## MoCuCsO4 in I-4
r2SCAN+U results
total magnetic moment per atom: 0.00 μB/atom

## FeHfP in Pnma
r2SCAN results
formation energy per atom: -0.95 eV atom⁻¹

## TaCu2AgTe4 in P-42m
HSE06 with spin-orbit coupling results
minimum direct gap minus fundamental gap from HSE06 with spin-orbit coupling: 0.69 eV
SOC-induced band gap narrowing (HSE06): 0.15 eV

## Al3SbTe3 in C2221
r2SCAN+rVV10 results
shear modulus μ: 22 GPa
tensile modulus: 55 GPa

## Hf15ScLi32N31 in Cm
r2SCAN results
total magnetic moment per atom: 0.00 μB/atom

## Mo6RhLi11O24 in P1
HSE06 results
remark: the magnetic order is undecided
largest atom-resolved magnetic moment: 1.32 μB
saturation magnetization: 0.04 T

## TlB3O5 in P212121, N-for-O substitution
the study of a defect (r2SCAN, against HSE06's band edges) results
E_form (mid-gap Fermi level, growth conditions favoring the defect): 2.20 eV

## Ag3Ba4Si20 clathrate
MS2 results
volume per atom: 21.1 Å^3/atom

## TiCoRu2Al2 in P3m1
r2SCAN results
root-mean-square Fermi speed ⟨v_F²⟩^(1/2): 4.16 10⁵ m/s
a-axis plasma energy ħω_p: 3.74 eV
ωp (E ∥ b): 3.74 eV
plasma frequency ωp along c: 3.10 eV

## MgLaNaTeO6(112) slab in Pc
r2SCAN results
γ_surf: 1.35 J/m^2

## Mo6Mg2GdLiO16 in P3m1
r2SCANh results
volume per atom: 11.5 Å^3/atom

## FeSi-type RuSi
r2SCAN+rVV10 results
volume per atom: 12.9 Å^3/atom

## Sc6Ti20WC26 in R-3m
r2SCAN results
total magnetic moment per atom: 0.00 μB/atom

## Mg17Sb4Te11(352) slab in Imm2
r2SCAN+rVV10 results
γ_surf: 0.51 J/m^2

## Re4V5S in Cmcm
r2SCAN results
formation energy per atom: -0.49 eV atom⁻¹

## HgZnSeS in R3m, (10-14) surface
r2SCAN+rVV10 results
γ_surf: 0.51 J/m^2

## In2Si2O7 in P21/c
r2SCAN results
total magnetic moment per atom: 0.00 μB/atom

## CuSi in Immm
r2SCAN results
formation energy per atom: 0.08 eV atom⁻¹

## SbSi6N7 in P31c, (10-10) surface, against: Si
band alignment (HSE06, as a correction to r2SCAN) results
ΔEc vs Si (HSE06): 2.08 eV
HSE06 hole injection barrier from silicon: 0.33 eV
lower of the electron and hole barrier heights from silicon calculated with HSE06: 0.33 eV

## ordered Mg0.2Zn0.8S(10-10) slab in P3m1
r2SCAN results
γ_surf: 0.52 J/m^2

## Sn6Ge16IrTaO48 in P1
r2SCANh results
volume per atom: 13.1 Å^3/atom

## VTl3O4 in P63
r2SCAN results
volume per atom: 21.5 Å^3/atom

## TaZr3Ca23RbO32 in Amm2
r2SCAN results
shear modulus μ: 69 GPa
tensile modulus: 170 GPa

## NbFeSb in F-43m
HSE06 results
calculated Eg^dir: 2.12 eV
calculated band gap with SOC: 1.25 eV
experiment: band gap = 0.51 eV (at an unstated temperature, from high-temperature transport measurements)

## CuNi2Sb2 in P-6m2
r2SCAN results
volume per atom: 16.4 Å^3/atom

## Na8GdGa6Ge5O24(CH4)(BH4) in P2
r2SCAN results
density ρ: 3.21 g/cc
energy relative to competing phases: 96 meV/atom
cohesive energy Ec: 4.47 eV atom⁻¹

## PbSbTeSeI(10-17) slab in R-3m
r2SCAN+rVV10 results
remark: perhaps lowered by a distortion
γ_surf: 0.32 J/m^2

## Rb2Te3 in Immm
LDA results
shear modulus μ: 13 GPa
tensile modulus: 32 GPa

## SnRhSb(110) slab in F-43m
r2SCAN results
work function Φ: 4.56 eV

## Cs2Ga2O7B2 in P21/c
r2SCAN results
total magnetic moment per atom: 0.00 μB/atom

## GaY4NaS4(001) slab in I4/m
r2SCAN results
remark: on (001), with the saddle 0.20 eV below the gas
DFT-r2SCAN reaction barrier for NH3 dissociation starting from the free molecule and clean surface: 0.00 eV

## ZrHfBa2O6 in Fm-3m
G₀W₀@r2SCAN (with r2SCAN's spin-orbit coupling added) results
calculated minimum direct band gap (G0W0+SOC): 5.38 eV
calculated G₀W₀+SOC gap difference Eg(direct) − Eg(fundamental): 0.00 eV